| Crystal | Space group | System | Functional | Remark | Result | measured |
|---|---|---|---|---|---|---|
| ReNi₂Zn | Pmmm | - | optB88-vdW | - | volume per atom 12.4 Å³ per atom | - |
| Ca3Ga8 | Immm | - | rev-vdW-DF2 | doubtful: it includes the strain energy of another functional's geometry | ΔHf -0.45 eV/atom | - |
| B2 IrAl | Pm-3m | - | r2SCAN+SOC | - | calculated Eg 0.00 eV | - |
| CoFeNi2 | P4mm | - | MEAM (force field) | - | volume per atom 11.2 Å³ per atom | - |
| W4Se3Te5 | Pm | - | PBE+D3(BJ) | - | volume per atom 23.0 Å³ per atom | - |
| SbTaSe₄ | P-6m2 | - | PBE+D3(BJ) | - | unit-cell edge length a 3.521 Å; unit cell dimension c 13.03 Å; mass density 7.344 g/cm³; average nearest-neighbor distance 2.701 Å; minimum first-shell coordination distance d_min of Se 2.619 Å; distance from Se to its farthest first-shell neighbor 2.783 Å | - |
| Mn₂ZnS₃ | C2/c | - | vdW-DF2 | not the ground state | D(E) averaged from about 0.4 eV below to about 0.4 eV above EF 0.498 states/eV per atom; spin polarization near the Fermi level -24.18 %; maximum atom-resolved spin moment 4.189 μ_B | - |
| NiCoF2Cl2 | Cmmm | - | MACE-MPA-0 (machine-learned potential) | - | compression modulus 57 GPa | - |
| A-type Y₂O₃ | P-3m1 | +1% biaxial strain in the (0001) plane, other dimensions held | GGA-PBE | - | average nearest-neighbor distance 2.298 Å; minimum first-shell coordination distance d_min of Y 2.222 Å; distance from Y to its farthest first-shell neighbor 2.601 Å | - |
| CoVC₂ | Pnma | - | GGA-PBE | - | maximum atom-resolved spin moment 0.000 μ_B | - |
| Co₄TaZrSi₄ | C2/m | - | GGA-PBE | - | D(E) averaged from about 0.2 eV below to about 0.2 eV above EF 0.475 states/eV per atom | - |
| Pb₂HfNbO₆ | P4/mmm | - | GGA-PBE | - | ΔHf -2.27 eV/atom | - |
| TaVO₅ | I4mm | at 4 GPa | PET-OMAD-S (machine-learned potential) | - | volume per atom 16.5 Å³ per atom | TaVO5 (Pnma) at ambient pressure: volume = 16.19 Å³/atom (diffraction) |
| InAl₃P₂As₂ | R3m | at 2 GPa | GFN1-xTB (tight binding) | - | volume per atom 22.0 Å³ per atom | - |
| PdTe2 | P-3m1 | at 3 GPa | GGA-PBEsol | - | volume per atom 23.0 Å³ per atom | PdTe2 (P-3m1) at ambient pressure: volume = 23.90 Å³/atom (113 K, diffraction) |
| TiAgAl₂ | P4/mmm | at 4.5 GPa | SevenNet-0 (machine-learned potential) | - | volume per atom 15.8 Å³ per atom | - |